DFT results

1. ScZrFe2GeSi [Pmma]: DFT-r2SCAN net magnetic moment μ 0.82 Bohr magnetons per atom
2. Pd$_{4}$Au$_{2}$Hg$_{2}$Sb [No. 65]: DFT-r2SCAN calculated density 13.55 g/cm³, ΔE vs. competing phases 46 meV per atom, E$_{coh}$ per atom 3.19 eV/atom, density of states at the Fermi energy 0.25 per eV per atom
3. Gd$_{2}$MgHfO$_{6}$ [No. 14], (111) surface, against: GaAs: DFT-r2SCAN ionisation energy I at the semilocal level 6.92 eV, electron affinity E$_{ea}$ calculated with a semilocal XC functional 2.10 eV
4. Rh2WO6 [P42/mnm]: r2SCAN+U elastic shear modulus 91 GPa, Young's modulus E 243 GPa
5. Mg$_{2}$AlO$_{2}$(BO$_{3}$) [No. 55], ion: Mn2+: a hybrid's calculation of manganese's light (HSE06 ΔSCF on r2SCAN+U's structure, scaled to measurement) emission energy E$_{em}$ of Mn²⁺ 1.46 eV
6. Ni$_{8}$Cr$_{2}$O$_{11}$ [No. 2]: r2SCAN+U calculated density 6.23 g/cm³, ΔE vs. competing phases 34 meV per atom
7. orthorhombic Zr2AuN [#63]: DFT-r2SCAN volume 16.0 Å³ per atom
8. BaSiO$_{3}$ [No. 194]: DFT-HSE06 calculated band-gap energy 6.74 eV
9. Ag$_{3}$CrF$_{6}$ [No. 167], (01-12) surface: RPBE (remark: relaxed again to a c axis 13% longer than its try's) energy of hydrogen adsorption with the revised Perdew–Burke–Ernzerhof (RPBE) functional 0.37 eV
10. Tl$_{8}$Ru$_{8}$O$_{27}$ [No. 5]: r2SCAN+U calculated density 9.03 g/cm³, ΔE vs. competing phases 20 meV per atom
11. Hg$_{2}$GaSn [No. 122]: r2SCAN+rVV10 net magnetic moment μ 0.00 Bohr magnetons per atom
12. Nb6In3C4 [P-6m2]: DFT-r2SCAN volume 15.1 Å³ per atom
13. BaMgO$_{2}$ [No. 63]: DFT-r2SCAN volume 15.7 Å³ per atom
14. Be$_{7}$H$_{4}$Te$_{5}$ [No. 143]: G₀W₀@r2SCAN (with r2SCAN's spin-orbit coupling added) calculated E$_{g}$^dir (G0W0+SOC) 4.28 eV, calculated G₀W₀+SOC gap difference E$_{g}$(direct) − E$_{g}$(fundamental) 1.06 eV
15. YHf2VO8 [I222]: DFT-r2SCAN calculated band-gap energy 2.79 eV
16. Sc$_{2}$Si$_{2}$O$_{7}$ [No. 96]: DFT-r2SCAN elastic shear modulus 92 GPa, Young's modulus E 236 GPa; vs observed: Sc2Si2O7 (beta (type C), C2/m): Young's modulus = 229 GPa (ceramic, 300 K, nanoindentation)
17. PbCd2O4 [Pbam]: DFT-r2SCAN volume 13.4 Å³ per atom
18. Ti$_{2}$Os$_{3}$Si [No. 71]: DFT-r2SCAN bulk elastic modulus 285 GPa
19. Mg$_{5}$Ga$_{2}$O$_{8}$ [No. 71]: DFT-HSE06 formation energy -2.47 eV/atom
20. Na$_{3}$Ge$_{3}$TaSi$_{2}$O$_{14}$ [No. 150]: DFT-r2SCAN bulk elastic modulus 64 GPa
21. KBaSrYTi4O12 [Imm2]: DFT-HSE06 formation energy -3.19 eV/atom
22. La$_{2}$Sc$_{5}$Zr$_{3}$C$_{2}$N$_{8}$ [No. 8]: DFT-r2SCAN calculated density 5.62 g/cm³, ΔE vs. competing phases 120 meV per atom, E$_{coh}$ per atom 6.62 eV/atom, density of states at the Fermi energy 0.13 per eV per atom
23. BeAlGe$_{2}$AsTe [No. 156]: G0W0 with spin-orbit coupling calculated band-gap energy 1.51 eV
24. Ni3Zn2Si [P4/mmm]: a learned potential, on a structure that the potential relaxed and DFT didn't equilibrium volume V$_{0}$ from ML force field relaxation only (no DFT relaxation) 11.52 Å³ per atom, E$_{f}$ (MLIP energy and geometry, not DFT-relaxed) -0.366 eV/atom, energy relative to competing phases from a machine-learning potential, on a geometry optimized with the potential but not with DFT 31 meV per atom